DFT results

orthorhombic As<sub>3</sub>GaIn<sub>5</sub>Sb<sub>3</sub> [Pmm2] by PET-OMat-S (machine-learned potential) (remark: without LO-TO splitting) => maximum zone-center phonon frequency (no LO-TO splitting) 210 cm-1
tetragonal CuScTe<sub>2</sub> [P-4m2] by r2SCAN+D3(BJ) (remark: without LO-TO splitting) => maximum zone-center phonon frequency (no LO-TO splitting) 274 cm-1
Sc2InN [R-3m] by SevenNet-0 (machine-learned potential) (remark: without LO-TO splitting) => maximum zone-center phonon frequency (no LO-TO splitting) 444 cm-1
monoclinic C<sub>8</sub>H<sub>6</sub>Se<sub>2</sub> [P2<sub>1</sub>/c], under 1.5 GPa by r2SCAN+D3(BJ) (remark: without LO-TO splitting) => maximum zone-center phonon frequency (no LO-TO splitting) 3253 cm-1
trigonal Co<sub>4</sub>Mn<sub>3</sub>Sn<sub>2</sub> [P-3m1] by PET-OMat-S (machine-learned potential) (remark: without LO-TO splitting) => maximum zone-center phonon frequency (no LO-TO splitting) 251 cm-1
Pt2Fe5Pd [Imm2] by SevenNet-0 (machine-learned potential) (remark: without LO-TO splitting) => maximum zone-center phonon frequency (no LO-TO splitting) 310 cm-1
monoclinic Cd<sub>6</sub>SSe<sub>4</sub>Te [C2/m] by PET-MAD-S 1.6 (machine-learned potential) (remark: without LO-TO splitting) => maximum zone-center phonon frequency (no LO-TO splitting) 212 cm-1
Rh3Ni3Ru2Al8 [P4mm] by PET-OMat-S (machine-learned potential) (remark: without LO-TO splitting) => maximum zone-center phonon frequency (no LO-TO splitting) 393 cm-1
tetragonal Cd<sub>2</sub>SiTe<sub>4</sub> [I-42m] by MACE-MPA-0 (machine-learned potential) (remark: without LO-TO splitting) => maximum zone-center phonon frequency (no LO-TO splitting) 335 cm-1
rhombohedral Al<sub>6</sub>O [R-3m], at the lattice parameters of Ga<sub>6</sub>O by PBEsol (remark: without LO-TO splitting) => maximum zone-center phonon frequency (no LO-TO splitting) 682 cm-1
tetragonal Ga<sub>3</sub>Pt<sub>4</sub>Y<sub>2</sub>Zn [P-4m2] by SevenNet-0 (machine-learned potential) (remark: without LO-TO splitting) => maximum zone-center phonon frequency (no LO-TO splitting) 242 cm-1
trigonal CdHg<sub>5</sub>S<sub>2</sub>Te<sub>4</sub> [P3m1] by r2SCAN (remark: without LO-TO splitting) => maximum zone-center phonon frequency (no LO-TO splitting) 258 cm-1
C18H10Cl2O2S2 [P-1], -3.6% uniaxial strain along [100], other dimensions held by rVV10 (remark: without LO-TO splitting) => maximum zone-center phonon frequency (no LO-TO splitting) 3136 cm-1
C2H6Cd [P21/c], at 2 GPa by r2SCAN+D3(BJ) (remark: without LO-TO splitting) => maximum zone-center phonon frequency (no LO-TO splitting) 3165 cm-1
scheelite-type rubidium perrhenate, under biaxial strain of +3% in the (100) plane, other dimensions fixed by r2SCAN (remark: without LO-TO splitting) => maximum zone-center phonon frequency (no LO-TO splitting) 995 cm-1
tetragonal BrIKRb [P4/mmm], (110)-plane biaxial strain: -0.8% by PBEsol (remark: without LO-TO splitting) => maximum zone-center phonon frequency (no LO-TO splitting) 120 cm-1
MgPt6Ga [P4/mmm] by HSE06 (remark: without LO-TO splitting) => maximum zone-center phonon frequency (no LO-TO splitting) 291 cm-1
orthorhombic Ba<sub>2</sub>CuPt [Amm2] by PBEsol (remark: without LO-TO splitting) => maximum zone-center phonon frequency (no LO-TO splitting) 149 cm-1
orthorhombic SSeTi [I2<sub>1</sub>2<sub>1</sub>2<sub>1</sub>], +2% uniaxial strain parallel to [010] by PBEsol (remark: without LO-TO splitting) => maximum zone-center phonon frequency (no LO-TO splitting) 420 cm-1
orthorhombic InO<sub>3</sub>Ru [Pnma] by SevenNet-0 (machine-learned potential) (remark: without LO-TO splitting) => maximum zone-center phonon frequency (no LO-TO splitting) 479 cm-1
rhombohedral Al<sub>2</sub>Ca<sub>3</sub>S<sub>5</sub>Se [R3] by SevenNet-l3i5 (machine-learned potential) (remark: without LO-TO splitting) => maximum zone-center phonon frequency (no LO-TO splitting) 472 cm-1
RbKAgP [P21/m] by SevenNet-l3i5 (machine-learned potential) (remark: without LO-TO splitting) => maximum zone-center phonon frequency (no LO-TO splitting) 284 cm-1
tetragonal Al<sub>3</sub>Fe<sub>4</sub>Mn [P4/mmm] by r2SCAN (remark: doubtful: it relaxed to a cell whose proportions differ from the given one's by over 8%; without LO-TO splitting) => maximum zone-center phonon frequency (no LO-TO splitting) 368 cm-1
carbon dioxide phase III, under 6 GPa by LDA (remark: without LO-TO splitting) => maximum zone-center phonon frequency (no LO-TO splitting) 2403 cm-1 [lab value: CO2 (alpha-CO2 (cubic), Pa-3): highest zone-centre phonon 2344 cm⁻¹ (film, 65 K, infrared transmission spectroscopy)]